Simulation summary

Pd on the Ir site in IrLaSi3 (space group I4mm, #107) (1 out of 5) was studied in r2SCAN+SOC, where its density of electronic states g(E) within roughly 0.4 eV on either side of the Fermi level equals 0.299 states/eV per atom.

Within MACE-MPA-0 (machine-learned potential), MoNb2CN2 (space group P-6m2, #187) is found to have a G_Hill of 105.8 GPa, a Young's modulus (Voigt–Reuss–Hill average) of 286.3 GPa, an elastic constant C11 of 486.3 GPa, an elastic constant C12 of 244.3 GPa, an elastic constant C13 of 212.0 GPa and an elastic constant C33 of 626.1 GPa.

A neutral Te antisite on the Bi site in a sheet of BiSbTe3 (20-atom simulation cell) was studied in revPBE+D3(BJ) (remark: doubtful), where its WF equals 4.40 eV.

Within vdW-DF2, Al on the Cd site in defect chalcopyrite Ga2CdSe4 (space group I-4, #82) (1 out of 5) (remark: doubtful: it includes the strain energy of another functional's geometry) is found to have a ΔE_sub of -0.15 eV.

A (001) slab of low cristobalite (SiO2) (10.7 Å thick film) was studied in PBE, where its calculated VBM–CBM gap equals 3.71 eV. In experiments on bulk SiO2 (phase not stated), the band gap is 9.0 eV (indirect).

Within PBEsol, Al3NbTi2 (space group P-3m1, #164) is found to have an average volume per atom of 16.0 A^3/atom.

Within PBEsol, AlVLi2O4 (100) (space group Pmmn, #59) (8.1 Å thick film) is found to have an average nearest-neighbor distance ⟨d_NN⟩ of 1.853 Å, a film thickness t from the outermost nuclear positions of 6.328 Å and a shortest interatomic contact of 1.764 Å.

hexagonal Lu2O3 was studied in PBEsol, where its cell length a equals 3.563 Å, its c-axis lattice parameter equals 5.718 Å, its crystal density equals 10.51 g/cm³, its average nearest-neighbor distance ⟨d_NN⟩ equals 2.215 Å and its shortest interatomic contact equals 2.144 Å. Experimentally, Lu2O3 (Ia-3) has a density of 9.42 g/cm³ (theoretical density).

Within LDA, a neutral interstitial Li atom in ordered Mg0.5Zn0.5O (space group P3m1, #156) (36-atom simulation cell, +1.5% equibiaxial strain parallel to (0001)) is found to have a maximum change in position of a host atom of 0.181 Å.

Within LDA, the (001) surface of bridgmanite (MgSiO3) (space group Pnma) (7.1 Å film) is found to have a conduction band minimum below the vacuum level of 3.51 eV.

A neutral Zr-site vacancy (site 3 of 3) in Zr3Hf3N4O6 (space group Cm, #8) (32-atom simulation cell) was studied in r²SCAN, where its calculated largest spacing between adjacent energy levels near the Fermi level equals 1.700 eV and its calculated occupied-unoccupied gap equals 0.419 eV.

Sn2Zr2S7Se (space group P3m1, #156) was studied in PBE (remark: doubtful), where its relative permittivity ε_r (electronic contribution, averaged over directions) equals 9.501 and its directionally averaged long-wavelength refractive index equals 3.082.

Within HSE06@PBE, ZnCdSSe (11-20) (space group R3m, #160) (4.1 Å thick film) is found to have a calculated minimum direct band gap of 3.184 eV. Experimentally, Cd0.5Zn0.5S0.5Se0.5 (wurtzite, P63mc) has a band gap of 2.43 eV (film, 300 K, optical transmission).

Within PBE, TiZrBiNaO6 (space group Cm, #8) is found to have an avg. NN distance (Ti) of 1.717 Å and an avg. NN distance (Zr) of 1.905 Å.

Within HSE06@PBE, SrFCl (11-20) (space group P6_3/mmc, #194) (4.1 Å thick film) is found to have a calculated VBM–CBM gap of 7.20 eV.

Within PET-MAD-S 1.6 (machine-learned potential), a neutral Ge-site vacancy (next to 1 Ge and 3 Si) in ordered Si0.5Ge0.5 (space group Ama2, #40) (Ge-rich limit, 32-atom supercell) (remark: doubtful: a label or description may not fit the structure that was computed) is found to have an E_form of 3.06 eV.

Within PBEsol, ZrSiC2 (11-20) (space group P6_3mc, #186) (4.9 Å thick film) (remark: doubtful: the cells may differ in a second way, such as a distortion that only some of them made, so their differences needn't come from the stated change) is found to have a specific surface energy of 1.62 J/m^2.

W3S5Te (space group Cm, #8) was studied in revPBE, where its harmonic average of the effective mass of holes over crystal directions equals 0.759 m₀.

Within LDA, D024 TiPd3 (space group P63/mmc) is found to have a density of electronic states g(E) within roughly 0.4 eV on either side of the Fermi level of 0.360 states/eV per atom.

Al3Ga2Sb4As (space group R3m, #160) was studied in PBE, where its formation energy per atom equals -0.20 eV per atom.

Within PET-OMat-S (machine-learned potential), MnP-type NiSi (100) (space group Pnma, #62) (10.4 Å thick film) is found to have a specific surface energy of 1.97 J/m^2.

L12 Al3Hf (111) (7.0 Å thick film) was studied in PBEsol, where its WF equals 4.52 eV.

A neutral Si vacancy (site 1 of 9) in GeSi9 (space group Cm) (30-atom cell) was studied in AM05 (remark: doubtful), where its total magnetic moment per cell equals 0.125 μB and its maximum site-projected spin moment equals 0.017 μB.

Within r2SCAN+rVV10, corundum-type In2O3 is found to have a calculated VBM–CBM gap of 1.73 eV. Measurements on it find an optical gap of 3.7 eV (corundum (α)).